Formula, Symmetry, Functional, Average volume per atom [Å3/atom], experiment
Cd2ZnSeTe2, P3m1, PBE, 32, -
GaInSe2, "R3m, rhombohedral", r2SCAN+rVV10, 27, -
NbHf3O8, "Pmm2, orthorhombic", PET-OMAD-S (machine-learned potential), 11, -
bcc tantalum, -, LDA, 17, volume 18.01 Å³/atom (diffraction)